Calculated properties

1. Zr5W [C2/m]: r2SCAN meta-GGA electronic density of states near the Fermi level (within about 0.2 eV) 1.244 states/eV per atom
2. KIF2 [P6_3/mmc], biaxial ε∥ = +3%, (10-10) plane: WC (remark: without LO-TO splitting) ω_max(Γ) 459 cm-1
3. Zr3IrCoNiAl3 [P-6]: LDA (VWN) calculated band gap 0.00 eV
4. Mn5Co [P-62m]: OFR2 ΔHf 0.04 eV per atom
5. LaZnSi [P6_3/mmc]: HSE12s lowest optical phonon frequency at Γ (imaginary shown as negative) 104.0 cm-1
6. Ta2AlW6Ti3 [Imm2]: DFT-LDA (remark: doubtful: it includes the strain energy of another functional's geometry) ΔHf -0.04 eV per atom
7. PtAg [P-3m1]: DFT (PBEsol) ab-plane electron-phonon resistivity at 300 K 6.465 μΩ cm, phonon-limited resistivity along the c axis at 300 K 7.737 μΩ cm, λe-ph 0.268, electronic MFP λe (T = 300 K) 14.95 nm
8. Al4NP2As [P-4m2]: GFN1-xTB (tight binding) lowest optical phonon frequency at Γ (imaginary shown as negative) 62.16 cm-1
9. γ′-Ni3Al [Pm-3m], +1.6% biaxial strain in the (001) plane: HSE06 hybrid DFT magnetization M 0.31 Bohr magnetons per atom [expt.: unstrained Ni3Al (Pm-3m): net moment 0.0563 μB/atom (at a low temperature)]
10. CsCaLaCl6 [P312], keeping the CsCaLaBr6 lattice: HSE06 hybrid DFT calculated direct gap Eg,dir 6.621 eV
11. TaAlPt4 [F-43m]: r²SCAN+rVV10 atomic volume 16.3 A^3/atom
12. ordered Cd0.5Hg0.25Zn0.25S [R3m], ε = +3% along [1-100], all other strain components zero: HSE06 hybrid DFT lowest optical phonon frequency at Γ (imaginary shown as negative) 30.00 cm-1
13. ordered In0.5Al1.5BAs3 [P3m1]: N12 ΔHf 0.02 eV per atom
14. ordered Mg0.25Zn0.75O [P-43m]: DFT (PBEsol) lowest optical phonon frequency at Γ (imaginary shown as negative) 129.2 cm-1, isotropic average of the lattice thermal conductivity tensor at 300 K 32.44 W/(m·K), average κL at 300 K (isotopically pure) 35.20 W/(m·K)
15. Sr2YScAg4Zn2 [C222]: DFT (PBEsol) bulk modulus 55 GPa
16. ordered Hg0.25Zn0.75S0.5Se0.5 [Pm], +2% strain applied along the [100] axis: Stillinger-Weber (force field) (remark: without LO-TO splitting) ω_max(Γ) 436 cm-1
17. Mo2TiS5Se [Cm]: rVV10 lowest optical phonon frequency at Γ (imaginary shown as negative) 70.29 cm-1
18. TaRhAgCu [F-43m]: r²SCAN+rVV10 electronic density of states near the Fermi level (within about 0.2 eV) 0.877 states/eV per atom, average Fermi velocity 2.886 10⁵ m/s
19. ZrPtPdMg [F-43m]: HSE06 hybrid DFT calculated band gap 0.00 eV
20. NbTiSb [P4/nmm]: PET-MAD-S 1.6 (machine-learned potential) ΔHf -0.30 eV per atom
21. LiCuGa2Se2S2 [C2]: DFT (PBEsol) atomic volume 20.3 A^3/atom
22. Ga2SbBi [P-4m2], on the lattice of In2SbBi: r2SCAN meta-GGA mean NN distance 2.870 Å, Ga-site bond length averaged over the 4 nearest neighbours 2.883 Å
23. Zr2TaRu6Sn3 [Cmmm]: DFT-LDA electronic density of states near the Fermi level (within about 0.4 eV) 0.534 states/eV per atom
24. ThNBr [P4/nmm], biaxial ε∥ = -1%, (001) plane: DFT (PBEsol) (remark: doubtful: it relaxed to a cell whose proportions differ from the given one's by over 8%; without LO-TO splitting) ω_max(Γ) 567 cm-1